Simulation summary

Formula & Symmetry & experiment & Functional & Remark & Enthalpy of formation [eV/atom] \\
\hline
LaSnO & P4/nmm, No. 129 & - & r²SCAN & - & -2.36 \\
Ga₂SeS & R3m, No. 160 & - & r²SCAN+D3(BJ) & - & -0.74 \\
La3Fe2B2N3 & I4/mmm & - & r²SCAN & - & -1.01 \\
PbZrO3 & Pbam & - & PBEsol & - & -2.54 \\
CaRuB & P4/nmm, No. 129 & - & r²SCAN+SOC & - & -0.36 \\
KIO2F2 & Pca21 & formation enthalpy = -876.5 kJ/mol (298 K, solution calorimetry) & PBEsol & - & -1.56 \\
Fe₄Co₄PtNi & Amm2, No. 38 & - & BLYP & doubtful: it includes the strain energy of another functional's geometry & 0.02 \\
NbMnIrAl & F4̄3m, No. 216 & - & PET-OMat-S (machine-learned potential) & - & -0.54 \\
KNa₂LaI₆ & R3, No. 146 & - & LDA & - & -1.70 \\
Zr6O3N & R3 & - & HSE06 & doubtful: it includes the strain energy of another functional's geometry & -2.07 \\
CdIrAlSn & Cmc2₁, No. 36 & - & SOGGA & - & -0.30 \\
Zr₂ZnN & R3̄m, No. 166 & - & HSE06 & doubtful: it includes the strain energy of another functional's geometry & -1.05 \\